First-principles data

crystal, symmetry, case, functional, remark, result, experiment
hexagonal Mg3BN3, -, "substitutional Te on the Mg site (Te_Mg) (4-fold site), 1 out of 18", B1WC, -, calculated widest DOS gap near the Fermi level EF 1.354 eV; calculated electronic gap between occupied and empty levels 1.354 eV, -
hexagonal TiBiSe2, P-6m2, "(11-20)-oriented surface, 3.5 Å slab", DFT (PBEsol), -, surface energy γ 0.70 J m-2, -
CoPd3, C2/m, -, mBEEF, -, DOS within ~0.4 eV of EF 1.011 states/eV per atom; spin polarization ratio near the Fermi energy -44.07 %; maximum site-projected spin moment 2.141 μB, "CoPd3 (alloy, Fm-3m): ordered moment = 2 μB (for Co, neutron diffuse scattering)"
monoclinic ZnGeP2, C2, -, DFT (PBEsol), -, Hill-averaged shear modulus GH 50.71 GPa; Hill-averaged Young's modulus 126.6 GPa; Hill-averaged Poisson ratio 0.248; polycrystalline longitudinal elastic wave velocity vl 5.988 km/s; vt (polycrystal) 3.466 km/s; ΘD (elastic) 424.3 K, "ZnGeP2 (chalcopyrite, I-42d): Debye temperature = 428 K (calorimetric, 0 K value, low-temperature specific heat)"
monoclinic NbOBr2, C2, "2D sheet, layer count 1", HSE06+D3, -, cleavage energy Ecl 0.17 J m-2, -
orthorhombic Ti3MoIr, Cmcm, "(001)-oriented surface, 4.4 Å slab", PET-OMat-S (machine-learned potential), -, surface energy γ 2.04 J m-2, -
W3Se2Te4, P3m1, "In substituting for W (site 2 of 3), 1 in 12", DFT (PBEsol), -, calculated electronic gap between occupied and empty levels 0.000 eV, -
hexagonal ordered GaSe0.25S0.75, P-6m2, "substitutional Si on the Ga site (Si_Ga) (site 3 of 4), 1 out of 32", HSE06+D3(BJ), -, calculated widest DOS gap near the Fermi level EF 1.766 eV; calculated electronic gap between occupied and empty levels 0.000 eV, -
Hf4Ti4C5, R3m, -, PET-MAD-S 1.6 (machine-learned potential), -, formation energy per atom -0.87 eV per atom, -
MgCd3S3Se, Cm, -, MS1, -, calculated lowest direct bandgap 1.737 eV, -
cubic ZrCo4Au, F-43m, "neutral Co antisite on the Au site (Co_Au), supercell size: 24 atoms", r2SCAN meta-GGA, -, average outward displacement of the defect's nearest neighbors -0.029 angstrom; maximum atomic displacement in the host lattice 0.041 angstrom, -
PdNi2Ge2, Pm, "(010) surface, 5.5 Å film", HSE06 hybrid DFT, -, calculated energy gap 0.00 eV, -
tetragonal ReGaSi, P4/nmm, "(110)-oriented surface, 11.2 Å slab", r2SCAN meta-GGA, -, electron work function 4.35 eV, -
rhombohedral ordered Cd0.8Zn0.2S0.2Te0.8, R3m, -, DFT (PBEsol), -, formation energy per atom -0.41 eV per atom, -
tetragonal CaCo2B2N, I4/mmm, "(100)-oriented surface, 5.1 Å slab", HSE12s, -, maximum site-projected spin moment 1.959 μB, -
orthorhombic Cs2Mn3Te4, Ibam, "neutral vacant Te site (Va_Te), supercell size: 36 atoms", HSE06 hybrid DFT, not the ground state, calculated widest DOS gap near the Fermi level EF 1.586 eV; calculated electronic gap between occupied and empty levels 1.586 eV; total spin moment ms of the cell 60 μB; maximum site-projected spin moment 4.728 μB, -
tetragonal Co4Cu, I4/m, "(101)-oriented surface, 8.9 Å slab", DFT (PBEsol), -, magnetic moment per atom 1.35 μB/atom, -
monoclinic CrFeSb4, P2/m, "(110)-oriented surface, 11.1 Å slab", HSE06 hybrid DFT, -, electron work function 4.64 eV, -
tetragonal MoFe2Pt3, P4/mmm, "(110)-oriented surface, 5.7 Å slab", DFT (PBEsol), -, avg. NN distance rNN 2.638 angstrom; geometric slab thickness excluding atomic radii 3.773 angstrom; smallest interatomic separation 2.598 angstrom, -
Rb2GeF6, P63mc, "Ba substituting for Rb (site 1 of 2), 1 in 8", r2SCAN meta-GGA, doubtful: the cell isn't fully relaxed, substitution energy -0.40 eV, -
monoclinic Pt3S2Se2Te2, C2/m, "neutral Se antisite on the Te site (Se_Te), 27-atom cell, chemical potentials of the pure elements", TM, doubtful: it includes the strain energy of another functional's geometry, ΔEf -0.07 eV, -
trigonal Ga7AlN5P3, P3m1, "substitutional O on the N site (O_N) (site 5 of 5), 1 out of 15", vdW-DF2, doubtful: it includes the strain energy of another functional's geometry, substitution energy -2.17 eV, -
CaScSe2, R-3m, "(10-10) surface, 4.5 Å film", r²SCAN+SOC, -, DOS within ~0.2 eV of EF 0.643 states/eV per atom, -
RbReO4, I41/a, "(001) surface, 9.7 Å film", SevenNet-0 (machine-learned potential), -, surface energy γ 0.15 J m-2, -
monoclinic Sr2PdNiAs4, Pm, "substitutional Ag on the Pd site (Ag_Pd), 1 out of 4", HSE06 hybrid DFT, "doubtful: the average over energy may be far from the value at the Fermi level itself, and can even change the other way", DOS within ~0.4 eV of EF 0.310 states/eV per atom, -
tetragonal Au8Al, I4/mmm, "(101)-oriented surface, 3.6 Å slab", DFT (PBEsol), -, avg. NN distance rNN 2.663 angstrom; geometric slab thickness excluding atomic radii 2.457 angstrom; smallest interatomic separation 2.598 angstrom, -
hexagonal Zr4ZnGaC2, P-6m2, "(11-20)-oriented surface, 8.2 Å slab", HSE06 hybrid DFT, -, calculated energy gap 0.00 eV, -
tetragonal La2IrPt3Si4, P-4m2, -, r2SCAN meta-GGA, -, unit-cell edge length a 4.218 angstrom; unit cell dimension c 10.11 angstrom, -
tetragonal CaScSb, I4/mmm, "(100)-oriented surface, 8.9 Å slab", SevenNet-0 (machine-learned potential), -, surface energy γ 0.66 J m-2, -
hexagonal CaNi5, P6/mmm, "neutral vacant Ca site (Va_Ca), supercell size: 36 atoms", r²SCAN+rVV10, -, DOS within ~0.4 eV of EF 1.045 states/eV per atom; spin polarization ratio near the Fermi energy -68.92 %; total spin moment ms of the cell 17.34 μB; maximum site-projected spin moment 0.768 μB, -
orthorhombic Sc5Rh2Au, Fmmm, -, optB88-vdW, -, DOS within ~0.4 eV of EF 0.976 states/eV per atom, -
orthorhombic Ni5Ge, Cmmm, "(100)-oriented surface, 7.1 Å slab", v2-sregTM, -, magnetic moment per atom 0.29 μB/atom, -